Q: What does r²SCAN+U give for wilhelmkleinite (ZnFe2(AsO4)2(OH)2)?
A: The shear modulus is 51 GPa and the tensile modulus is 130 GPa.

Task: estimate the DFT (r2SCAN) result for Fe4Al [I4/m].
Answer: ΔHf -0.13 eV atom⁻¹

Task: estimate the DFT-PBEsol result for HoCo2Ge2 [I4/mmm] (remark: 4f moments left out).
Answer: net magnetic moment μ 0.00 μB per atom
In experiments on HoCo2Ge2 (I4/mmm), the saturation moment per atom is 1.78 μB (in a saturating field, along c, 1.85 K, SQUID magnetization isotherm up to 70 kOe).

Task: estimate the DFT (r2SCAN) result for Ba2N2Br [C2/c].
Answer: atomic volume 25.0 Å³/atom

Task: estimate the DFT (r2SCAN) result for LiMnCl3 [C2/m].
Answer: shear modulus 16 GPa and tensile modulus 40 GPa

Q: What does r²SCAN+U give for MgV4O10 [Amm2]?
A: The calculated Eg (direct) is 0.54 eV.

Q: What does r²SCAN+rVV10 give for CuHg2GaSe4 [I-42m]?
A: The crystallographic density Dx is 7.05 g/cm^3, the energy relative to competing phases is 24 meV/atom and the cohesive energy of the solid is 2.81 eV atom⁻¹.

Task: estimate the r²SCAN+U+rVV10 result for MnCr2O4 [Fd-3m].
Answer: incompressibility 192 GPa
Experiment gives it a bulk modulus of 212 GPa (powder, 300 K, synchrotron XRD in helium-loaded diamond-anvil cell).

Task: estimate the DFT-PBEsol result for TiV2 [I4/mmm].
Answer: net magnetic moment μ 0.00 μB per atom

Q: What does r²SCAN+rVV10 give for Na2Ba3(CN2)4 [P21/c]?
A: The net magnetic moment μ is 0.00 μB per atom.

Q: What does r²SCAN+rVV10 give for CsLiCdTe2 [I-4m2]?
A: The net magnetic moment μ is 0.00 μB per atom.

Task: estimate the the bands' velocities (r²SCAN, with PBEsol's spin-orbit correction) result for Lu2Cu2In [P4/mbm].
Answer: r2SCAN plasma frequency 4.28 eV

Task: estimate the DFT (r2SCAN) result for Ge3Te4 [R-3m].
Answer: net magnetic moment μ 0.00 μB per atom

Task: estimate the DFT (r2SCAN) result for Zn2AlO2N [Cmc21].
Answer: optical dielectric constant calculated with r2SCAN 4.14

Task: estimate the r²SCAN+U result for Ca2FeCrO5 [Pnma].
Answer: atomic volume 12.2 Å³/atom

Task: estimate the r²SCAN+U result for Ni34Tc3O40 [I4/mmm].
Answer: atomic volume 9.6 Å³/atom

Task: estimate the Boltzmann equation in the hybrid HSE06 result for monoclinic yttrium sesquioxide.
Answer: ratio of coherences' conductivity κC to total lattice thermal conductivity at room temperature (Boltzmann equation, HSE06) 13.28 %, κ_lat anisotropy (most conductive over least conductive direction) at room temperature in HSE06 1.34, κL along the lowest-κL direction (HSE06, 300 K) 3.93 W m⁻¹ K⁻¹, mean fractional phonon linewidth ⟨Γ/ω⟩ at room temperature from HSE06 3.7 % and average κL at room temperature (HSE06, BTE) 4.52 W m⁻¹ K⁻¹
When Y2O3 (Ia-3) is measured, the thermal conductivity is 13.6 W/(m K) (single crystal).

Task: estimate the DFT (r2SCAN) result for Sc3TiO6 [R-3].
Answer: atomic volume 11.7 Å³/atom

Task: estimate the hybrid DFT (HSE06) result for Cu2S [P43212].
Answer: calculated Eg (direct) 1.89 eV
As measured, Cu2S (monoclinic low chalcocite, P21/c) has a smallest direct gap of 1.47 eV (nanostructure, film, UV-visible reflectance).

Q: What does DFT (r2SCAN) give for Ti3Zn3N [Fd-3m]?
A: The crystallographic density Dx is 6.34 g/cm^3, the energy relative to competing phases is -11 meV/atom, the cohesive energy of the solid is 4.13 eV atom⁻¹ and the DOS(EF) is 0.60 per eV per atom.

Q: What does DFT (r2SCAN) give for Ga3Se4 [Fd-3m]?
A: The net magnetic moment μ is 0.00 μB per atom.

Q: What does DFT (r2SCAN) give for CaMoO3 [Pnma]?
A: The crystallographic density Dx is 5.16 g/cm^3, the energy relative to competing phases is 35 meV/atom, the cohesive energy of the solid is 5.86 eV atom⁻¹ and the DOS(EF) is 0.25 per eV per atom.
In the lab, it shows a density of 5.171 g/cm³ (perovskite type, X-ray cell volume).

Q: What does hybrid DFT (HSE06) give for BiAsTeSe2 [R3m]?
A: The calculated Eg (direct) is 0.69 eV.

Q: What does r²SCAN+rVV10 give for a (10-1)-oriented surface of YBi3S6 [P21/m]?
A: The ionization energy is 4.78 eV.